Computed values

Sb4Se3S3 (Pmc21) / an optimally tuned hybrid (PBE-based) / tuned short-range Hartree–Fock exchange fraction: 19.6 % / spread of the Wannier function used for tuning: 2.97 Å²
BiIn3S6 (P21/m) / r2SCAN+rVV10 / volumetric mass density: 5.36 g/cc / energy relative to competing phases: 25 meV/atom / E_coh per atom: 3.55 eV per atom
(21-31)-oriented Sc2Ni12P7 surface (P-6), spin-unpolarized / r2SCAN meta-GGA / γ_surf: 1.58 J m-2
LaNb2O6 (C2/m) / r2SCAN meta-GGA / equilibrium crystal shape (ECS) elongation: 1.33 / equilibrium crystal shape (ECS) flatness: 1.245 / largest {hkl} Wulff area fraction: 31 % / weighted surface energy of the Wulff shape: 0.75 J m-2 / energy of formation for a particle 5 nanometres in size: -3.053 eV per atom
TaPt12Sn3 (P4/mmm), (114) surface / RPBE / DFT-RPBE adsorption energy E_ads of O: -0.29 eV / DFT-RPBE adsorption energy E_ads of C: 2.46 eV / RPBE adsorption energy difference E_ads(C) − E_ads(O): 2.75 eV
(111)-oriented Ca2YSbO6 surface (P21/c) / r2SCAN meta-GGA / γ_surf: 1.37 J m-2
Ag4TeSe5 (P1) / r2SCAN meta-GGA / modulus of rigidity: 8 GPa / E: 20 GPa
Na2ZnV2O7 (P-421m) / HSE06 hybrid DFT / computed bandgap: 4.90 eV
Pb2ZrTiO6 (P4mm) / r2SCAN meta-GGA / equilibrium crystal shape (ECS) elongation: 1 / weighted surface energy of the Wulff shape: 0.893 J m-2
CdZn4Se4S (I-4) / HSE06 hybrid DFT / computed minimum direct band gap: 2.38 eV / computed SOC-corrected band gap: 2.26 eV
Rb4In2Te5 (P-1) / G0W0 with spin-orbit coupling / computed bandgap: 2.71 eV
ScTiN2 (R-3m) / DFT (PBEsol) / average volume per atom: 10.1 Å³ per atom
MgCr2Se4 (Fd-3m), (110) surface / r2SCAN meta-GGA / γ_surf: 0.82 J m-2
Pt2MnAl (I4/mmm), (112) surface / r2SCAN meta-GGA / work function Φ: 4.77 eV
LaSb3O9 (Cmcm) / r2SCAN+rVV10 / average volume per atom: 13.1 Å³ per atom; vs measured: LaSb3O9 (P21/m): volume 13.25 Å³/atom (293 K, diffraction)
CeNb2N4 (Cmcm) / r2SCAN meta-GGA (remark: the magnetic order is undecided) / maximum local moment m_max: 0.46 Bohr magnetons / saturation magnetic polarisation J_s: 0.07 T / magnitude of the spin polarization at the Fermi level: 54 %
Zr30Nb6C35Br (Cm), spin-unpolarized / r2SCAN meta-GGA / computed bandgap: 0.00 eV
(01-15)-oriented Ca3EuO4 surface (R-3m) / r2SCAN+rVV10 / work function Φ: 2.12 eV
Pr7P5Te (Cmcm) / r2SCAN meta-GGA / volumetric mass density: 5.69 g/cc / energy relative to competing phases: 9 meV/atom / density of states at the Fermi energy: 0.37 per eV per atom
(331)-oriented Sc6Mg2C surface (Fm-3m) / r2SCAN meta-GGA / γ_surf: 1.33 J m-2
CrSiF6 (P-1) / r2SCAN+U, with faces that a learned potential relaxed and DFT didn't / 5 nm particle formation energy from slabs optimized with a machine learning potential rather than DFT: -3.121 eV per atom
(101)-oriented BiScO4 surface (P2/c) / band alignment in G0W0 (on r2SCAN's bands) (remark: about 1.3 eV less on a face of like energy) / E_vac − E_VBM at the G0W0 level: 8.03 eV / one-shot GW electron affinity at the most stable facet: 5.28 eV
Cd5Te4Se (P3m1), B at an interstitial site / r2SCAN+rVV10 (remark: with one Cd atom pushed out of its site, may include the filling of a band) / binding energy of a single interstitial B atom: -3.51 eV
Cu2HgO4 (P-1) / Slack's formula on r2SCAN's elastic constants / lattice thermal conductivity estimated with the Slack equation at 300 K: 0.8 W/m·K
Ag4TiS4 (I-42m) / r2SCAN+rVV10 / average volume per atom: 20.3 Å³ per atom
Er2Ni2In (Cmmm) / r2SCAN meta-GGA / enthalpy of formation: -0.58 eV per atom
KPdSn3 (I4mm) / r2SCAN meta-GGA / volumetric mass density: 6.16 g/cc / energy relative to competing phases: 16 meV/atom / E_coh per atom: 3.26 eV per atom / density of states at the Fermi energy: 0.45 per eV per atom
SmCoGe (Pnma) / r2SCAN meta-GGA / average volume per atom: 18.5 Å³ per atom
CaH (R-3m) / rev-vdW-DF2 / volumetric mass density: 1.70 g/cc / energy relative to competing phases: 63 meV/atom / density of states at the Fermi energy: 0.33 per eV per atom
Ag2CdGeS4 (Pc) / r2SCAN+rVV10 / average volume per atom: 22.7 Å³ per atom
SnGeTe2 (Pm), (010) surface / band alignment in G0W0 (on r2SCAN's bands) / E_vac − E_VBM at the G0W0 level: 4.78 eV / one-shot GW electron affinity at the most stable facet: 4.50 eV
TlZrTe2 (P-3m1) / r2SCAN meta-GGA / bulk elastic modulus: 39 GPa